Formula & Space group & Case & Functional & Remark & Result & lab value \\
\hline
HfMoAs4 & Cm & Zn substituting for As (next to 3 As, 2 Hf and 3 Mo), 1 in 24 & PW91 & doubtful: it includes the strain energy of another functional's geometry & substitution energy 0.8 eV & - \\
BaMn2Sb2 & #139 & - & r2SCAN & - & unit-cell parameter a 4.423 angstrom; lattice constant c 14.40 angstrom & a = 4.39, c = 14.28 Å (single crystal, 6 K, single-crystal neutron diffraction) \\